{"compound": "clinocervantite (antimony tetroxide)", "system": "(001) facet, film 9.1 angstroms in thickness", "method": "WC", "theoretical band gap [eV]": 0.0, "experiment": "bulk SbO2 (Pna21): band gap 3.26 eV (powder, UV-vis absorption at room temperature)"}
{"compound": "HfN2Sn", "space_group": "Ima2, No. 46", "method": "HSE06@PBE", "theoretical band gap [eV]": 2.1}
{"compound": "LaTeF", "space_group": "P4/nmm", "system": "(100) surface, 4.3 Å film", "method": "GGA-PBEsol", "theoretical band gap [eV]": 2.0}
{"compound": "KAlF4", "space_group": "P4/mbm", "method": "GGA-PBEsol", "theoretical band gap [eV]": 7.1}